1. tetragonal Pb3S2Se in I4/mmm, +1% strain applied along the [001] axis: r2SCAN computed minimum direct energy gap 0.654 eV
2. orthorhombic Se in Pmma, (010) biaxial strain, ε = +1.5%: PBEsol cell volume per atom 22.6 A^3/atom [measured: unstrained Se (P21/c): volume = 28.47 Å³/atom (173 K, diffraction)]